Computed values

PBE gives Lu2FeIn3 (space group P63/mmc) a total magnetic moment per atom of 0.0 μ_B/atom.
rev-vdW-DF2 gives alpha-lead tin fluoride (space group P4/nmm) a mean atomic volume of 16 Å³/atom.
PBEsol gives TiWS2Te2 (space group P3m1) (remark: doubtful: it includes the strain energy of another functional's geometry) a formation enthalpy of -0.7 eV/atom.
PBEsol predicts that CSi3 (space group P3m1) (+1.2% uniaxial strain along [0001]) has a mean atomic volume of 14 Å³/atom.
PBE predicts that InAl6 (space group C2/m) (remark: doubtful: the k-mesh, or the interpolation on it, may be too coarse) has an average DOS within approximately ±0.2 eV of the Fermi level of 0.396 states/eV per atom.
optB86b-vdW predicts that VNI (space group Cmmm) (at 6 GPa) has a total magnetic moment per atom of 0.2 μ_B/atom.
PBEsol gives cubic Mn2ZnSe4 (space group Fd-3m) (+1.5% uniaxial strain along [001]) a total magnetic moment per atom of 1.1 μ_B/atom.
rigid-ion Morse (force field) gives rhombohedral ZnMg3O4 (space group R3m) a mean atomic volume of 9 Å³/atom.
SevenNet-l3i5 (machine-learned potential) gives hexagonal Nb5P6 (space group P6_3/mcm) a formation enthalpy of -0.7 eV/atom.
PBE predicts that monoclinic AlIn6Sb2As5 (space group Cm) has a formation enthalpy of -0.2 eV/atom.
PET-OMat-S+D3(BJ) (machine-learned potential) predicts that a sheet of WMoS4 has a mean 2D Young's modulus of 128.2 N/m.
PBE0 predicts that tetragonal thorium oxytelluride (ThOTe) (space group P4/nmm) has a calculated electronic band gap of 1.3 eV. In experiments on it, the optical gap is 1.45 eV (at an unstated temperature, by optical absorption, on a single crystal).
B3LYP gives tetragonal Ta3Sr2NaO10 (space group P4/mmm) (on the lattice of NaCa2Ta3O10) a calculated minimum direct band gap of 4.149 eV.
LAK predicts that a two-dimensional (2D) nanosheet of Sn2SSe has an electron affinity of 2.8 eV.
PBE gives W (space group Fm-3m) a mass density of 18.60 g/cm3, an average nearest-neighbor distance ⟨d_NN⟩ of 2.852 Å, an a-axis length of 4.034 Å and an average distance from the W site to its 12 nearest neighbors of 2.852 Å. Measurements on W (Im-3m) find a density of 19.3 g/cm³ (bulk). Measurements on W (γ (fcc, A1), Fm-3m) find a = 4.13 Å (film, 298 K).
PBE gives a two-dimensional (2D) nanosheet of indium monoselenide (InSe) (-1.5% biaxial strain in its plane) an average nearest-neighbor distance ⟨d_NN⟩ of 2.668 Å, a distance between the outermost atomic planes of 5.440 Å, a d_min(In–first shell) of 2.668 Å and a maximum first-shell In–neighbour separation r_max of 2.825 Å.